Simulation summary

[PET-MAD, harmonic, on a structure that the potential relaxed and DFT didn't] Au2RuSe3 [Pm]: lowest optical phonon at Γ (negative if imaginary) by a learned potential = -12 cm⁻¹, highest phonon at Γ without the LO shift by a learned potential = 279 cm⁻¹, lowest phonon among the waves that double the cell (negative if imaginary) by a learned potential = -21 cm⁻¹, most imaginary phonon (negative, or 0 if there is none) by a learned potential = -21 cm⁻¹, top of the phonon spectrum by a learned potential = 279 cm⁻¹
[r²SCAN+rVV10] CaCdK2Sb2 [Pmc21]: net magnetic moment = 0.00 μB per atom
[r2SCAN meta-GGA] Ba3Bi6Hg2Mg4 [C2/m]: shear modulus = 20 GPa, Young's modulus = 50 GPa
[r²SCAN+rVV10] GeIn2PtS5 [P-1]: calculated band gap = 1.13 eV
[r²SCAN+rVV10] AlOPZn [P1]: volume = 15.2 Å³ per atom
[HSE06 hybrid DFT] IrMg3O6 [Ia-3]: calculated least direct gap = 1.94 eV
[r2SCAN meta-GGA] Al2IrMn(102) [P4/mmm]: surface energy = 1.67 J/m²
[r2SCAN meta-GGA] L12 TiPd3 [Pm-3m]: volume = 14.8 Å³ per atom [experimental value: volume = 13.94 Å³/atom (diffraction)]
[r²SCAN+rVV10] Ni3GeS5 [P21/m]: calculated band gap = 0.43 eV
[r2SCAN meta-GGA] Sc2HfSi [I-4] (remark: the magnetic order is undecided): largest atomic moment = 0.28 μB, magnetisation = 0.14 T, size of the spin polarisation at Fermi level = 14 %, lead of parallel spins over the best other order = 1 meV per magnetic atom
[r2SCAN meta-GGA] Fe3Pt8Al [C2/m]: volume = 14.4 Å³ per atom
[r2SCAN meta-GGA] BaMgPb [P4/nmm]: net magnetic moment = 0.00 μB per atom